Simulation summary

Sn3TeSe5 in No. 146 / r²SCAN+D3(BJ) / atomic volume: 27.4 Å3/atom
ScSnO2 in R-3m / SevenNet-0 (machine-learned potential) / atomic volume: 15.4 Å3/atom
Li2PbGeS4 in I-42m / rev-vdW-DF2 / atomic volume: 21.5 Å3/atom
Ti2AgPdGa2 in P-6m2, at 12 GPa / r2SCAN meta-GGA / atomic volume: 14.5 Å3/atom
Cu2In in No. 63, under biaxial strain of +1% in the (001) plane / CHGNet 0.3.0 (machine-learned potential) / atomic volume: 15.9 Å3/atom
Ga2AlP3 in I-4m2 / DFT (PBEsol) / atomic volume: 20.2 Å3/atom
Na2AcYS4 in No. 10 / DFT (PBEsol) / atomic volume: 24.4 Å3/atom
Pd2CuSn in I4/mmm / r²SCAN+SOC / atomic volume: 15.3 Å3/atom
PbSbTe3 in No. 11 / SCAN+rVV10 / atomic volume: 32.2 Å3/atom
delafossite YCuO2 in No. 166, -2% [11-20] uniaxial strain / DFT (PBEsol) / atomic volume: 14.9 Å3/atom
WP in P63/mmc, started as NiAs type / r²SCAN-L / atomic volume: 14.6 Å3/atom [measured: WP (Pnma): volume = 14.39 Å³/atom (diffraction)]
VGe2 in No. 180 / r2SCAN meta-GGA / atomic volume: 14.4 Å3/atom
SrPbFeNbO6 in No. 216 / PET-OMat-S (machine-learned potential) (remark: not the ground state) / atomic volume: 12.7 Å3/atom
EuGe2-type BaSi2, under biaxial strain of -0.75% in the (0001) plane / r²SCAN+D3(BJ) / atomic volume: 25.0 Å3/atom [measured: unstrained BaSi2 (P-3m1): volume = 25.20 Å³/atom (diffraction)]
ZnSnN2 in No. 160 / r2SCAN meta-GGA / atomic volume: 13.6 Å3/atom
HfTa2VC3 in No. 160 / SevenNet-0 (machine-learned potential) / atomic volume: 12.5 Å3/atom
ordered In0.6Al0.4As0.8Sb0.2 in No. 160 / TM / atomic volume: 26.9 Å3/atom
SiGe2P4 in Fd-3m / WC / atomic volume: 18.7 Å3/atom
Y3Co2Zn in No. 123 / DFT-LDA (remark: doubtful) / atomic volume: 18.4 Å3/atom
CdHgTl2Cl2 in P-4m2 / DFT (PBEsol) / atomic volume: 27.8 Å3/atom
LaTi2CoIr in No. 63 / PET-OMat-S (machine-learned potential) / atomic volume: 19.0 Å3/atom
LaAuSO2 in No. 4, under biaxial strain of -1.2% in the (001) plane / DFT (PBEsol) / atomic volume: 19.6 Å3/atom
Na2AgF3 in Immm / r2SCAN meta-GGA / atomic volume: 13.2 Å3/atom
Mg2Zr3TiO10 in Cm / SevenNet-0+D3(BJ) (machine-learned potential) / atomic volume: 13.1 Å3/atom